{"compound": "PbScY", "space_group": "I4/mmm", "method": "DFT-PBE", "elastic modulus C33 [GPa]": 140.2, "elastic modulus C44 [GPa]": 29.66}
{"compound": "NbZrO4", "space_group": "P-4m2", "method": "DFT (LDA)", "elastic modulus C33 [GPa]": 356.5, "elastic modulus C44 [GPa]": 43.25, "polycrystalline Poisson's ratio ν (Hill average)": 0.329, "longitudinal wave velocity of the polycrystalline aggregate [km s⁻¹]": 7.180, "polycrystalline transverse sound velocity [km s⁻¹]": 3.621, "Debye temperature ΘD from the average sound velocity [K]": 553.9}
{"compound": "Zn5CdSTe5", "space_group": "P3m1", "method": "DFT-PBEsol", "elastic modulus C33 [GPa]": 101.2, "elastic modulus C44 [GPa]": 17.56, "polycrystalline Poisson's ratio ν (Hill average)": 0.316, "longitudinal wave velocity of the polycrystalline aggregate [km s⁻¹]": 3.739, "polycrystalline transverse sound velocity [km s⁻¹]": 1.938, "Debye temperature ΘD from the average sound velocity [K]": 214.3}
{"compound": "tellurium-I", "method": "DFT-r2SCAN", "elastic modulus C33 [GPa]": 61.97, "elastic modulus C44 [GPa]": 24.94, "polycrystalline Poisson's ratio ν (Hill average)": 0.219, "longitudinal wave velocity of the polycrystalline aggregate [km s⁻¹]": 2.362, "polycrystalline transverse sound velocity [km s⁻¹]": 1.417, "Debye temperature ΘD from the average sound velocity [K]": 141.7, "measured": "C33 = 71.7 GPa (trigonal, single crystal, 298 K), C44 = 30.94 GPa (trigonal, single crystal, 298 K), Poisson's ratio = 0.33 (hexagonal), longitudinal speed of sound = 2610 m/s, transverse speed of sound = 1.41 km/s (polycrystal, 98% dense, ultrasonic pulse-echo), Debye temperature = 153 K (low temperature limit)"}
{"compound": "Ca2ZrSnO6", "space_group": "P4/mmm", "method": "DFT-PBEsol", "elastic modulus C33 [GPa]": 330.6, "elastic modulus C44 [GPa]": 66.69}
{"compound": "Al3NiLa", "space_group": "I4mm", "method": "DFT-PBE", "elastic modulus C33 [GPa]": 132.3, "elastic modulus C44 [GPa]": 50.98, "directionally averaged bare plasma frequency [eV]": 4.294, "intraband plasma energy for polarisation parallel to the basal plane [eV]": 4.397, "Drude ħω_p (c-axis component) [eV]": 4.080, "directionally averaged resistivity–mean free path product [10⁻¹⁶ Ω m²]": 13.71}
{"compound": "Al3Ag2La", "space_group": "P6/mmm", "method": "DFT-PBE", "elastic modulus C33 [GPa]": 164.5, "elastic modulus C44 [GPa]": 52.61, "polycrystalline Poisson's ratio ν (Hill average)": 0.246, "longitudinal wave velocity of the polycrystalline aggregate [km s⁻¹]": 5.008, "polycrystalline transverse sound velocity [km s⁻¹]": 2.905, "Debye temperature ΘD from the average sound velocity [K]": 351.9}
{"compound": "Zn6Se5Te", "space_group": "P3m1", "method": "DFT-PBEsol", "elastic modulus C33 [GPa]": 119.4, "elastic modulus C44 [GPa]": 22.44, "polycrystalline Poisson's ratio ν (Hill average)": 0.308, "longitudinal wave velocity of the polycrystalline aggregate [km s⁻¹]": 4.237, "polycrystalline transverse sound velocity [km s⁻¹]": 2.233, "Debye temperature ΘD from the average sound velocity [K]": 260.4}
{"compound": "Pb3STe2", "space_group": "P-3m1", "method": "WC", "elastic modulus C33 [GPa]": 69.73, "elastic modulus C44 [GPa]": 47.67, "polycrystalline Poisson's ratio ν (Hill average)": 0.262, "longitudinal wave velocity of the polycrystalline aggregate [km s⁻¹]": 3.308, "polycrystalline transverse sound velocity [km s⁻¹]": 1.878, "Debye temperature ΘD from the average sound velocity [K]": 197.7}
{"compound": "ordered Cd0.5Mg0.5S0.5Se0.5", "space_group": "R3m", "method": "DFT (LDA)", "elastic modulus C33 [GPa]": 91.44, "elastic modulus C44 [GPa]": 14.75}
{"compound": "ordered NbS1.5Se0.5", "space_group": "P3m1", "method": "PBE+D3(BJ)", "elastic modulus C33 [GPa]": 61.23, "elastic modulus C44 [GPa]": 1.79, "polycrystalline Poisson's ratio ν (Hill average)": 0.349}
{"compound": "InSc2Y3As6", "space_group": "P3m1", "method": "DFT-r2SCAN", "elastic modulus C33 [GPa]": 143.0, "elastic modulus C44 [GPa]": 45.04, "polycrystalline Poisson's ratio ν (Hill average)": 0.260, "longitudinal wave velocity of the polycrystalline aggregate [km s⁻¹]": 5.142, "polycrystalline transverse sound velocity [km s⁻¹]": 2.929, "Debye temperature ΘD from the average sound velocity [K]": 340.6}
{"compound": "aluminium tantalate (AlTaO4)", "space_group": "I-4m2", "method": "DFT (LDA)", "elastic modulus C33 [GPa]": 236.3, "elastic modulus C44 [GPa]": 55.75, "polycrystalline Poisson's ratio ν (Hill average)": 0.336, "longitudinal wave velocity of the polycrystalline aggregate [km s⁻¹]": 6.698, "polycrystalline transverse sound velocity [km s⁻¹]": 3.329, "Debye temperature ΘD from the average sound velocity [K]": 496.3}
{"compound": "alpha-quartz GeO2", "space_group": "P3221", "method": "DFT-PBE", "elastic modulus C33 [GPa]": 94.24, "elastic modulus C44 [GPa]": 33.21, "polycrystalline Poisson's ratio ν (Hill average)": 0.217, "longitudinal wave velocity of the polycrystalline aggregate [km s⁻¹]": 4.196, "polycrystalline transverse sound velocity [km s⁻¹]": 2.523, "Debye temperature ΘD from the average sound velocity [K]": 341.8, "measured": "C33 = 118 GPa (single crystal, Brillouin scattering), C44 = 37 GPa (single crystal, Brillouin scattering), longitudinal speed of sound = 4.1 km/s (α-quartz, polycrystal), transverse speed of sound = 2.55 km/s (α-quartz, polycrystal); GeO2 (amorphous): Poisson's ratio = 0.21; GeO2 (rutile, P42/mnm): Debye temperature = 773.3 K (293 K, from elastic constants, Hill average of single-crystal elastic constants, ultrasonic pulse)"}
{"compound": "Be2MgAs2", "space_group": "P-3m1", "method": "DFT (LDA)", "elastic modulus C33 [GPa]": 166.8, "elastic modulus C44 [GPa]": 31.41, "polycrystalline Poisson's ratio ν (Hill average)": 0.255, "longitudinal wave velocity of the polycrystalline aggregate [km s⁻¹]": 6.029, "polycrystalline transverse sound velocity [km s⁻¹]": 3.459, "Debye temperature ΘD from the average sound velocity [K]": 460.5}
{"compound": "calcite-type cadmium carbonate", "method": "DFT-PBE", "elastic modulus C33 [GPa]": 93.92, "elastic modulus C44 [GPa]": 28.93, "polycrystalline Poisson's ratio ν (Hill average)": 0.341, "longitudinal wave velocity of the polycrystalline aggregate [km s⁻¹]": 5.255, "polycrystalline transverse sound velocity [km s⁻¹]": 2.583, "Debye temperature ΘD from the average sound velocity [K]": 377.3}
{"compound": "ZrSSe", "space_group": "P3m1", "method": "PBE+D3(BJ)", "elastic modulus C33 [GPa]": 49.23, "elastic modulus C44 [GPa]": 13.98, "polycrystalline Poisson's ratio ν (Hill average)": 0.214}
{"compound": "gallium(III) phosphide (GaP)", "space_group": "P6_3/mmc", "method": "r2SCAN+rVV10", "elastic modulus C33 [GPa]": 17.59, "elastic modulus C44 [GPa]": 2.44, "polycrystalline Poisson's ratio ν (Hill average)": 0.303, "measured": "GaP (F-43m): Poisson's ratio = 0.305 (298 K)"}
{"compound": "Ti2PbSrO6", "space_group": "P4/mmm", "method": "DFT-PBEsol", "elastic modulus C33 [GPa]": 332.0, "elastic modulus C44 [GPa]": 107.0, "polycrystalline Poisson's ratio ν (Hill average)": 0.259, "longitudinal wave velocity of the polycrystalline aggregate [km s⁻¹]": 6.997, "polycrystalline transverse sound velocity [km s⁻¹]": 3.989, "Debye temperature ΘD from the average sound velocity [K]": 578.0}
{"compound": "WSSe", "space_group": "P-3m1", "method": "GFN1-xTB (tight binding)", "elastic modulus C33 [GPa]": 80.53, "elastic modulus C44 [GPa]": 14.54, "polycrystalline Poisson's ratio ν (Hill average)": 0.232}
{"compound": "MgCdTe2", "space_group": "I-42d", "method": "DFT-PBEsol", "elastic modulus C33 [GPa]": 49.41, "elastic modulus C44 [GPa]": 17.74}
{"compound": "ordered EuS0.5Te0.5", "space_group": "P4/mmm", "method": "DFT-PBE", "elastic modulus C33 [GPa]": 104.6, "elastic modulus C44 [GPa]": 19.56, "highest spin moment of any atom [μB]": 6.809, "polycrystalline Poisson's ratio ν (Hill average)": 0.210, "longitudinal wave velocity of the polycrystalline aggregate [km s⁻¹]": 3.517, "polycrystalline transverse sound velocity [km s⁻¹]": 2.130}
{"compound": "hexagonal H4NF", "method": "PBE+D3", "elastic modulus C33 [GPa]": 48.70, "elastic modulus C44 [GPa]": 4.88, "polycrystalline Poisson's ratio ν (Hill average)": 0.419, "longitudinal wave velocity of the polycrystalline aggregate [km s⁻¹]": 6.439, "polycrystalline transverse sound velocity [km s⁻¹]": 2.397, "Debye temperature ΘD from the average sound velocity [K]": 375.9}
{"compound": "PbLi2NP", "space_group": "P4/mmm", "method": "RPBE", "elastic modulus C33 [GPa]": 112.7, "elastic modulus C44 [GPa]": 19.43}
{"compound": "magnesium silicon nitride (MgSiN2)", "space_group": "P3m1", "method": "DFT-PBEsol", "elastic modulus C33 [GPa]": 324.0, "elastic modulus C44 [GPa]": 58.00, "polycrystalline Poisson's ratio ν (Hill average)": 0.279, "longitudinal wave velocity of the polycrystalline aggregate [km s⁻¹]": 9.351, "polycrystalline transverse sound velocity [km s⁻¹]": 5.181, "Debye temperature ΘD from the average sound velocity [K]": 775.7, "measured": "MgSiN2 (Pna21): Poisson's ratio = 0.246 (powder), longitudinal speed of sound = 10.33 km/s (polycrystal), transverse speed of sound = 5.99 km/s (polycrystal), Debye temperature = 900 K (polycrystal, from elastic constants)"}
{"compound": "InCu2ScO4", "space_group": "P-3m1", "method": "DFT-PBE", "elastic modulus C33 [GPa]": 331.0, "elastic modulus C44 [GPa]": 19.25, "polycrystalline Poisson's ratio ν (Hill average)": 0.356, "longitudinal wave velocity of the polycrystalline aggregate [km s⁻¹]": 5.840, "polycrystalline transverse sound velocity [km s⁻¹]": 2.762, "Debye temperature ΘD from the average sound velocity [K]": 386.9}
{"compound": "ordered AlP0.5As0.5", "space_group": "P-4m2", "method": "DFT-PBE", "elastic modulus C33 [GPa]": 113.8, "elastic modulus C44 [GPa]": 55.62, "polycrystalline Poisson's ratio ν (Hill average)": 0.257, "empirically predicted hardness HV [GPa]": 6.557, "longitudinal wave velocity of the polycrystalline aggregate [km s⁻¹]": 6.657, "polycrystalline transverse sound velocity [km s⁻¹]": 3.807}
{"compound": "alpha-quartz silicon dioxide", "space_group": "P3_221", "method": "DFT-PBE", "elastic modulus C33 [GPa]": 89.46, "elastic modulus C44 [GPa]": 52.00, "polycrystalline Poisson's ratio ν (Hill average)": 0.038, "longitudinal wave velocity of the polycrystalline aggregate [km s⁻¹]": 5.906, "polycrystalline transverse sound velocity [km s⁻¹]": 4.093, "Debye temperature ΘD from the average sound velocity [K]": 558.2, "measured": "C33 = 105.75 GPa (α-quartz, single crystal, constant electric field), C44 = 58.65 GPa (α-quartz, single crystal, 298 K, constant electric field), Poisson's ratio = 0.08 (quartz, isotropic mean value for mineral), longitudinal speed of sound = 6.05 km/s (α-quartz, 298 K), transverse speed of sound = 4.09 km/s (295 K, Voigt-Reuss-Hill average of measured elastic constants), Debye temperature = 560 K (quartz, single crystal, low-temperature limit)"}
{"compound": "NaAsSe2", "space_group": "R-3m", "method": "PBE+D3(BJ)", "elastic modulus C33 [GPa]": 69.10, "elastic modulus C44 [GPa]": 30.54, "polycrystalline Poisson's ratio ν (Hill average)": 0.238, "longitudinal wave velocity of the polycrystalline aggregate [km s⁻¹]": 4.281, "polycrystalline transverse sound velocity [km s⁻¹]": 2.511, "Debye temperature ΘD from the average sound velocity [K]": 294.0}
{"compound": "wurtzite cadmium(II) sulfide", "method": "PBE+D3", "elastic modulus C33 [GPa]": 86.63, "elastic modulus C44 [GPa]": 12.30, "polycrystalline Poisson's ratio ν (Hill average)": 0.384, "longitudinal wave velocity of the polycrystalline aggregate [km s⁻¹]": 4.064, "polycrystalline transverse sound velocity [km s⁻¹]": 1.761, "Debye temperature ΘD from the average sound velocity [K]": 201.7, "measured": "C33 = 91.8 GPa (wurtzite), C44 = 15.04 GPa (wurtzite), Poisson's ratio = 0.38 (hexagonal, polycrystal, 293 K), longitudinal speed of sound = 4.5 km/s (single crystal, 300 K, piezoelectrically active mode), transverse speed of sound = 1.8 km/s (300 K), Debye temperature = 219 K"}
{"compound": "SnSi2", "space_group": "I-4m2", "method": "DFT-r2SCAN", "elastic modulus C33 [GPa]": 122.8, "elastic modulus C44 [GPa]": 58.84, "polycrystalline Poisson's ratio ν (Hill average)": 0.226, "empirically predicted hardness HV [GPa]": 7.354, "longitudinal wave velocity of the polycrystalline aggregate [km s⁻¹]": 5.917, "polycrystalline transverse sound velocity [km s⁻¹]": 3.519}
{"compound": "Ruddlesden-Popper ZrBa2O4", "method": "DFT-PBEsol", "elastic modulus C33 [GPa]": 203.2, "elastic modulus C44 [GPa]": 45.59}